DFT results

formula, symmetry, functional, remark, result, measured
Ga₅As₃Se₃, "Pmm2, No. 25", r2SCAN+rVV10, -, ∂Eg/∂p 71.3 meV/GPa; computed band-gap deformation potential dE_g/d ln V -3.84 eV; computed volume deformation potential of the minimum direct band gap -3.85 eV; B 53.9 GPa, -
MnNbF₆, "Fm-3m, No. 225", r2SCAN+U, -, ∂Eg/∂p -13.0 meV/GPa; computed band-gap deformation potential dE_g/d ln V 0.98 eV; computed volume deformation potential of the minimum direct band gap 0.95 eV; d(log moment)/d(log volume) 0.10; B 75.2 GPa, -
Ca3Ti2O7, I4/mmm, DFT-r2SCAN, -, ∂Eg/∂p 9.7 meV/GPa; computed band-gap deformation potential dE_g/d ln V -1.62 eV; computed volume deformation potential of the minimum direct band gap -0.90 eV; B 167 GPa, -
SrRuO₃, "C2/m, No. 12", DFT-r2SCAN, -, ∂Eg/∂p 0.0 meV/GPa; computed band-gap deformation potential dE_g/d ln V 0.00 eV; computed volume deformation potential of the minimum direct band gap -0.45 eV; B 130 GPa, "SrRuO3 (Pnma): bulk modulus = 171.5 GPa (polycrystal, speeds of sound)"
RbSrIrH₆, "F-43m, No. 216", DFT-r2SCAN, -, ∂Eg/∂p 16.9 meV/GPa; computed band-gap deformation potential dE_g/d ln V -0.60 eV; computed volume deformation potential of the minimum direct band gap -0.91 eV; B 35.6 GPa, -
KNH₂SO₃, "Pbcm, No. 57", DFT-r2SCAN, -, ∂Eg/∂p 131 meV/GPa; computed band-gap deformation potential dE_g/d ln V -3.32 eV; computed volume deformation potential of the minimum direct band gap -3.80 eV; B 25.3 GPa, -
SrPbHgO2Cl2, Cm, DFT-r2SCAN, -, ∂Eg/∂p 28.8 meV/GPa; computed band-gap deformation potential dE_g/d ln V -1.22 eV; computed volume deformation potential of the minimum direct band gap -1.13 eV; B 42.3 GPa, -
α-Li₂Te₂O₅, -, r2SCAN+rVV10, -, ∂Eg/∂p -170 meV/GPa; computed band-gap deformation potential dE_g/d ln V 4.73 eV; computed volume deformation potential of the minimum direct band gap 4.80 eV; B 27.9 GPa, -
Na₂MnF₅, "P2₁/c, No. 14", r2SCAN+U, -, ∂Eg/∂p -30.7 meV/GPa; computed band-gap deformation potential dE_g/d ln V 1.33 eV; computed volume deformation potential of the minimum direct band gap 1.30 eV; d(log moment)/d(log volume) 0.07; B 43.3 GPa, -
C6H9ClN2O6S, P21, r2SCAN+rVV10, -, ∂Eg/∂p -114 meV/GPa; computed band-gap deformation potential dE_g/d ln V 2.44 eV; computed volume deformation potential of the minimum direct band gap 1.28 eV; B 21.4 GPa, -
Tl₃BrF₂, "P2₁/m, No. 11", r2SCAN+rVV10, -, ∂Eg/∂p -187 meV/GPa; computed band-gap deformation potential dE_g/d ln V 3.49 eV; computed volume deformation potential of the minimum direct band gap 3.53 eV; B 18.7 GPa, -
CaVF5, C2/c, r2SCAN+U, -, ∂Eg/∂p -4.4 meV/GPa; computed band-gap deformation potential dE_g/d ln V 0.35 eV; computed volume deformation potential of the minimum direct band gap 0.35 eV; d(log moment)/d(log volume) 0.08; B 80.7 GPa, -
ErS₂, "P2₁/c, No. 14", DFT-r2SCAN, 4f levels left out, ∂Eg/∂p -54.2 meV/GPa; computed band-gap deformation potential dE_g/d ln V 4.84 eV; computed volume deformation potential of the minimum direct band gap 3.67 eV; B 89.1 GPa, -
BaV₆O₁₁, "Cmcm, No. 63", r2SCAN+U, -, ∂Eg/∂p -13.3 meV/GPa; computed band-gap deformation potential dE_g/d ln V 2.49 eV; computed volume deformation potential of the minimum direct band gap 2.49 eV; d(log moment)/d(log volume) 0.18; B 187 GPa, -
Zr₃Pd₄Bi₄, "I-42m, No. 121", DFT-r2SCAN, -, ∂Eg/∂p 17.3 meV/GPa; computed band-gap deformation potential dE_g/d ln V -1.72 eV; computed volume deformation potential of the minimum direct band gap -1.78 eV; B 99.8 GPa, -
Ag(BF4)3, R3c, DFT-r2SCAN, -, ∂Eg/∂p 82.0 meV/GPa; computed band-gap deformation potential dE_g/d ln V -1.05 eV; computed volume deformation potential of the minimum direct band gap -1.04 eV; d(log moment)/d(log volume) 0.02; B 12.8 GPa, -